BaPbSn2O6 (space group Pmm2) | DFT-PBEsol | volume: 14 Å³ per atom
caesium triiodide (space group #62) | PET-OMAD-S+D3(BJ) (machine-learned potential) | volume: 41 Å³ per atom; vs measured: volume 47.45 Å³/atom (diffraction)
MgZnH₃F (space group #8) | PET-MAD-S 1.6 (machine-learned potential) | volume: 10 Å³ per atom
NaCl-type lithium hydride | PBE+D3(BJ) | volume: 7 Å³ per atom; vs measured: volume 8.45 Å³/atom (diffraction)
CaPd₂P₂ (space group #139) | DFT-PBEsol | volume: 16 Å³ per atom
Ca₂CrWO₈ (space group #119) | DFT-PBE | volume: 15 Å³ per atom
gallium orthotantalate (space group #36) | revPBE | volume: 13 Å³ per atom
M-type lutetium orthotantalate | MACE-MPA-0 (machine-learned potential) | volume: 12 Å³ per atom; vs measured: LuTaO4 (P2/c): volume 11.92 Å³/atom (diffraction)
Al₂InB₃N₆ (space group #8) | DFT-PBEsol | volume: 10 Å³ per atom
baddeleyite (zirconium(IV) oxide) | DFT-PBEsol | volume: 12 Å³ per atom; vs measured: volume 11.72 Å³/atom (diffraction)
Hf₃TiSi₂Ge₂ (space group #69) | DFT-PBE | volume: 18 Å³ per atom
KLaNb₂O₆ (space group #123) | DFT-PBE | volume: 13 Å³ per atom
NbVO5 (space group Cm) | PET-OMAD-S (machine-learned potential) | volume: 13 Å³ per atom
WReS₃Te (space group #11) | r2SCAN+rVV10 | volume: 20 Å³ per atom
PtGa₄ (space group #68) | DFT-PBEsol | volume: 18 Å³ per atom
fluorite-type cobalt disilicide (space group #225) | MACE-MPA-0 (machine-learned potential) | volume: 13 Å³ per atom; vs measured: volume 12.87 Å³/atom (diffraction)
In₄BP₅ (space group #8) | vdW-DF-C09 | volume: 22 Å³ per atom
Cd2Zn3S5 (space group R3m) | PET-MAD-S 1.6+D3(BJ) (machine-learned potential) | volume: 21 Å³ per atom
ordered Ta₀.₅Nb₀.₅As (space group #44) | DFT-PBEsol | volume: 17 Å³ per atom
Cd₂HfZrO₆ (space group #146) | DFT (LDA) | volume: 12 Å³ per atom
Mn₃ZnN (space group #221) | DFT (LDA) | volume: 10 Å³ per atom
SrPbHf₂Si₆O₁₈ (space group #149) | DFT-PBEsol | volume: 14 Å³ per atom
CaMn5S6 (space group C2/m) | DFT-PBE (remark: not the ground state) | volume: 18 Å³ per atom
Na₃AlP₂ (space group #72) | MACE-MPA-0 (machine-learned potential) | volume: 22 Å³ per atom; vs measured: volume 22.63 Å³/atom (diffraction)
SnSiO4 (space group Cmmm) | DFT-PBEsol | volume: 10 Å³ per atom
Ti₂WMoSi₄ (space group #25) | DFT (r2SCAN) | volume: 15 Å³ per atom
AgBiS2 (space group R-3m) | PET-OMat-S (machine-learned potential) | volume: 23 Å³ per atom; vs measured: AgBiS2 (P-3m1): volume 22.79 Å³/atom (diffraction)
SrAg4Sb2 (space group R-3m) | DFT-PBEsol | volume: 22 Å³ per atom; vs measured: volume 23.19 Å³/atom (295 K, diffraction)
In3AsSb2 (space group P3m1) | PET-MAD-S 1.6 (machine-learned potential) | volume: 33 Å³ per atom
zinc metaphosphate (space group #15) | RPBE | volume: 12 Å³ per atom; vs measured: volume 11.31 Å³/atom (diffraction)
CdHg₂Zn₃Se₃Te₃ (space group #157) | DFT-PBEsol | volume: 28 Å³ per atom
stannic sulfide (space group #227) | SevenNet-0 (machine-learned potential) | volume: 24 Å³ per atom